Calculated properties

Task: estimate the PET-OMat-S (machine-learned potential) result for orthorhombic CdHg4S5 in Imm2.
Answer: volume 26.8 Å³/atom

Task: estimate the PET-MAD-S 1.6 (machine-learned potential) result for SiSe2 in I-42d.
Answer: volume 26.1 Å³/atom
In the lab, SiSe2 (Ibam) shows a volume of 28.25 Å³/atom (diffraction).

Q: What does DFT (PBE) give for B20 nickel monosilicide in P213?
A: The volume is 11.5 Å³/atom.
In the lab, NiSi (Pnma) shows a volume of 12.10 Å³/atom (diffraction).

Task: estimate the DFT (PBEsol) result for tetragonal CoRuAl2 in P4/mmm.
Answer: volume 12.3 Å³/atom